Calculated properties

Experimentally, GaSb (P63mc) has a band gap of 0.84 eV (nanostructure, monochromated valence EELS onset). GGA-PBEsol gives wurtzite gallium antimonide (P6_3mc) (remark: doubtful: so small a gap may close between the k-points) a calculated E_gap of 0.06 eV.